DFT results

HfSe8Si2Sn [No. 47] by SevenNet-0 (machine-learned potential) (remark: doubtful: it relaxed to a cell whose proportions differ from the given one's by over 8%; without LO-TO splitting) -> highest zone-center phonon 425 cm⁻¹
Co2Fe2Mn [No. 69] by MACE-MPA-0 (machine-learned potential) (remark: doubtful: it relaxed to a cell whose proportions differ from the given one's by over 8%; without LO-TO splitting) -> highest zone-center phonon 248 cm⁻¹
B1 GaN by GGA-PBE (remark: without LO-TO splitting) -> highest zone-center phonon 210 cm⁻¹; vs expt.: GaN (F-43m): highest zone-centre phonon 552 cm⁻¹
NbV [No. 65], +2.25% shear strain between [100] and [001] by MACE-MPA-0 (machine-learned potential) (remark: without LO-TO splitting) -> highest zone-center phonon 194 cm⁻¹
ZrS2, sheet, -0.75% uniaxial strain along a shortest lattice vector by WC (remark: without LO-TO splitting) -> highest zone-center phonon 344 cm⁻¹
ZnCdS2 [P4/mmm] by GGA-PBE (remark: without LO-TO splitting) -> highest zone-center phonon 274 cm⁻¹
cubic perovskite AgO3Ta by PET-MAD-S 1.6 (machine-learned potential) (remark: without LO-TO splitting) -> highest zone-center phonon 544 cm⁻¹
Ru2Co3Cu5 [P-6m2] by PET-OMat-S (machine-learned potential) (remark: without LO-TO splitting) -> highest zone-center phonon 275 cm⁻¹
PbHgSeTe [P3m1] by r2SCAN meta-GGA (remark: without LO-TO splitting) -> highest zone-center phonon 144 cm⁻¹
SiTi [Fm-3m], -1.5% biaxial strain in the (001) plane by PET-MAD-S 1.6 (machine-learned potential) (remark: without LO-TO splitting) -> highest zone-center phonon 450 cm⁻¹
Au3Si [No. 225] by PET-OMat-S (machine-learned potential) (remark: without LO-TO splitting) -> highest zone-center phonon 117 cm⁻¹
ordered Zr0.25Ti0.75Si [No. 25] by MACE-MPA-0 (machine-learned potential) (remark: without LO-TO splitting) -> highest zone-center phonon 368 cm⁻¹
antiperovskite Ca3SnO [Pm-3m] by GGA-PBEsol (remark: without LO-TO splitting) -> highest zone-center phonon 298 cm⁻¹
ReSSe, two-dimensional structure, on the lattice of WSSe by SevenNet-0 (machine-learned potential) (remark: without LO-TO splitting) -> highest zone-center phonon 343 cm⁻¹
Ag2AlCo2P [No. 156] by SevenNet-l3i5 (machine-learned potential) (remark: without LO-TO splitting) -> highest zone-center phonon 422 cm⁻¹
AlGaIn4Sb6 [No. 156] by PET-OMAD-S (machine-learned potential) (remark: without LO-TO splitting) -> highest zone-center phonon 299 cm⁻¹
BC2Ge2 [No. 139] by SevenNet-l3i5 (machine-learned potential) (remark: without LO-TO splitting) -> highest zone-center phonon 1830 cm⁻¹
InO4RbSi [No. 173] by MACE-MPA-0 (machine-learned potential) (remark: without LO-TO splitting) -> highest zone-center phonon 1016 cm⁻¹
ordered Hg0.5Zn0.5S [No. 156], -1.2% biaxial strain in the (0001) plane by Stillinger-Weber (force field) (remark: without LO-TO splitting) -> highest zone-center phonon 453 cm⁻¹
ordered AlTe0.5Se0.25S0.25 [No. 156], -1.5% biaxial strain in the (0001) plane by CHGNet 0.3.0+D3(BJ) (machine-learned potential) (remark: without LO-TO splitting) -> highest zone-center phonon 416 cm⁻¹
rock-salt NSc by PET-MAD-S 1.6 (machine-learned potential) (remark: without LO-TO splitting) -> highest zone-center phonon 365 cm⁻¹; vs expt.: NSc (Fm-3m): highest zone-centre phonon 340.7 cm⁻¹ (film, spectroscopic ellipsometry)
KLaO6Ti2 [No. 38] by MACE-MPA-0+D3(BJ) (machine-learned potential) (remark: doubtful; without LO-TO splitting) -> highest zone-center phonon 760 cm⁻¹
MgAgP [Pnma], +3% biaxial strain in the (001) plane by CHGNet 0.3.0+D3(BJ) (machine-learned potential) (remark: without LO-TO splitting) -> highest zone-center phonon 275 cm⁻¹
Sr2PbSnO6 [P4/mmm] by DFT-LDA (remark: without LO-TO splitting) -> highest zone-center phonon 751 cm⁻¹
ScZn4 [No. 139] by DFT-LDA (remark: without LO-TO splitting) -> highest zone-center phonon 323 cm⁻¹
N4Ti2VZr [No. 12] by SevenNet-l3i5 (machine-learned potential) (remark: without LO-TO splitting) -> highest zone-center phonon 636 cm⁻¹
L10 GaTi [No. 123], +1.2% uniaxial strain along [001] by MACE-MPA-0 (machine-learned potential) (remark: without LO-TO splitting) -> highest zone-center phonon 237 cm⁻¹
ordered CdS0.5Se0.5 [No. 160] by Stillinger-Weber (force field) (remark: without LO-TO splitting) -> highest zone-center phonon 363 cm⁻¹
Al3Cu3Ni2 [No. 99] by PET-OMat-S (machine-learned potential) (remark: without LO-TO splitting) -> highest zone-center phonon 355 cm⁻¹
ordered Zn0.5Cd0.5 [No. 227] by GGA-PBE (remark: without LO-TO splitting) -> highest zone-center phonon 131 cm⁻¹
GeSi9 [Imm2] by PET-OMAD-S (machine-learned potential) (remark: without LO-TO splitting) -> highest zone-center phonon 499 cm⁻¹
half-Heusler NiSiTi, -2.4% biaxial strain in the (110) plane by PET-MAD-S 1.6 (machine-learned potential) (remark: without LO-TO splitting) -> highest zone-center phonon 394 cm⁻¹